{"formula": "rock-salt VN", "xc": "r2SCAN", "average volume per atom [Å^3/atom]": 8.7, "observed": "volume = 8.82 Å³/atom (293 K, diffraction)"}
{"formula": "Pd20AgAu3", "sg": "I4/mmm", "case": "under uniaxial strain of +2.4% in the [110] direction", "xc": "EAM (force field)", "average volume per atom [Å^3/atom]": 15.1}